Calculations on TiMoH (No. 8) with PBEsol yield an E_form of -0.19 eV atom⁻¹. Calculations on WMo2N3 (No. 12) with PBEsol yield a lattice parameter a of 14.73 angstrom, a unit-cell parameter b of 2.828 angstrom, a unit-cell parameter c of 5.680 angstrom, a density of 11.73 g/cm3, an average nearest-neighbor distance ⟨dNN⟩ of 2.157 angstrom and a conventional unit cell angle β of 90.02 deg. Calculations on zinc-blende SiGe (F-43m) with PBE yield a calculated minimum direct band gap of 1.440 eV. Calculations on BeS2 (No. 66) ((001) plane strained biaxially by +3%) with PBEsol yield a me* of 0.32 mₑ. With PBEsol+D3, we obtain for Cs2Pb2Cl3Br3 (No. 47) (remark: doubtful: it includes the strain energy of another functional's geometry) an E_form of -1.60 eV atom⁻¹. With MACE-MPA-0 (machine-learned potential), we obtain for InGa2P2As (No. 156) a bulk modulus B of 68 GPa. Calculations on Sr2Pd2In (No. 15) ((100) plane strained biaxially by +4.5%) with PBEsol yield a mean atomic volume of 26.1 Å³/atom. Experiment gives unstrained Sr2Pd2In (C2/c) a volume of 25.54 Å³/atom (diffraction). With PBEsol, we obtain for SrBaRu2O6 (No. 225) (at 2 GPa) a N(E) within ~0.2 eV of EF of 0.591 states/eV per atom, a spin polarisation near the Fermi level of 11.09 % and a maximum spin magnetic moment on a single atom of 0.926 Bohr magnetons. Calculations on V2MnNi (P4/mmm) with PBEsol yield an E_form of -0.15 eV atom⁻¹. Calculations on BaZrAu4Al4 (No. 99) with PBE yield a mean atomic volume of 20.7 Å³/atom. Calculations on AlB2-type ScB2 (uniaxially strained by -0.5% along [1-100]) with MACE-MPA-0 (machine-learned potential) (remark: without LO-TO splitting) yield a top zone-centre optical mode of 742 1/cm. With rev-vdW-DF2, we obtain for CuAuReCl6 (No. 146) a magnetic moment per atom of 0.33 μB/atom.